MoSeTe (Pm) (+1% uniaxial strain parallel to [001]) was studied in HSE06@PBE, where its calculated band gap Eg equals 1.2 eV.
CaAl2Ge2 (P-3m1) was studied in LAK, where its DOS near EF (about ±0.2 eV) equals 0.042 states/eV per atom.
Within DFT-LDA, CaCdSi2O6 (C2/c) (at the lattice parameters of CaZnSi2O6) is found to have a low-frequency dielectric constant of 8.
L12 ScGa3 (Pm-3m) was studied in optB86b-vdW, where its calculated band gap Eg equals 0.0 eV. Measurements on ScGa3 (Pm-3m) find a band gap of 0 eV (a metal, no gap).
Within DFT (PBE), YScGaN3 (Cmmm) is found to have an electron effective mass m* of 0.24 m_e.
Within DFT (PBE), Nd2Ir2O7 (Fd-3m) (+4.5% biaxial strain in the (001) plane, other dimensions held) (remark: doubtful: the average over energy may be far from the value at the Fermi level itself, and can even change the other way) is found to have a DOS near EF (about ±0.4 eV) of 0.955 states/eV per atom and an electron spin polarization in an energy window around EF of 49.20 %.
Li2PbSi (P6_3/mmc) (2 GPa) was studied in DFT (PBEsol), where its V/N equals 21 Å³/atom.
HgPbSe2 (P3m1) was studied in DFT-LDA (remark: without LO-TO splitting), where its maximum zone-center phonon frequency (no LO-TO splitting) equals 177 cm^-1.
Ta8N5 (P4/mmm) was studied in DFT-LDA, where its DOS near EF (about ±0.4 eV) equals 0.529 states/eV per atom.
Al3PAs2 (P3m1) was studied in SevenNet-l3i5 (machine-learned potential), where its elastic constant C44 equals 29.74 GPa.
Within DFT (PBE), Li8VO6 (R-3) is found to have an a of 5.368 angstrom, a lattice parameter c of 14.97 angstrom, a crystal density of 2.700 g/cm3, an average nearest-neighbor distance of 1.927 angstrom, a d_min(Li–first shell) of 1.889 angstrom and a d_max from Li to its first coordination shell of 2.493 angstrom.
Within DFT (PBEsol), a 2D sheet of PbO (+1.5% equibiaxial in-plane strain) is found to have an EA of 2.2 eV.